First-principles data

Within HSE06, RhAl₃ (Cmcm) is found to have a density of states within about 0.2 eV of the Fermi level of 0.270 states/eV per atom.

Within PET-OMat-S (machine-learned potential), Al₄BAs₃Bi₂ (R3m) (remark: without LO-TO splitting) is found to have a top optical phonon of 574 cm⁻¹.

Within r²SCAN+D4, Ag₃AuS₂ (R32) is found to have a volume of 23.4 Å³ per atom. As measured, Ag3AuS2 (P4132) has a volume of 19.13 Å³/atom (diffraction).

Within HSE06, Cu₂CdSiSe₄ (Pmn2₁) (shear strain of +2.25% between the [100] and [001] directions) is found to have a theoretical band gap of 1.58 eV.

CuAu-ordered copper indium sulfide was studied in r2SCAN, where its energy of formation equals -0.65 eV per atom. Measurements on CuInS2 (I-42d) find a formation enthalpy of -221.7 kJ/mol.

MgHgS2 (P-4m2) (at 1 GPa) was studied in PBEsol, where its volume equals 23.5 Å³ per atom.

Within r2SCAN, magnesium germanium nitride (R3̄m) is found to have a theoretical smallest direct gap of 3.446 eV. Measurements on MgGeN2 (Pna21) find a band gap of 4.28 eV (film, optical transmittance).

Within r²SCAN+D3(BJ)-ATM, KAgC2 (P4/mmm) (-0.75% biaxial strain in the (110) plane) is found to have a volume of 23.1 Å³ per atom.

Within M06-SX, Ga₂Al₃N₅ (Imm2) is found to have a theoretical band gap of 4.76 eV. As measured, Al0.6Ga0.4N (alloy, wurtzite, P63mc) has a band gap of 4.72 eV (film, 295 K, optical transmission).

Within HSE03, B2 cobalt aluminide ((111) in-plane biaxial strain of +1%) is found to have a density of states within about 0.2 eV of the Fermi level of 0.231 states/eV per atom, a mean Fermi velocity of 3.347 10⁵ m/s, an energy relative to the unstrained cell of 3.256 meV/atom and a mean in-plane stress, positive in tension of 4.598 GPa.

InAl₄P₂N₃ (R3m) was studied in r2SCAN, where its energy of formation equals -0.72 eV per atom.

In₂Al₂As₃Sb (R3m) (+1% uniaxial deformation along [11̄00]) was studied in r2SCAN, where its lowest optical phonon at the zone centre (negative if imaginary) equals 31.65 cm⁻¹.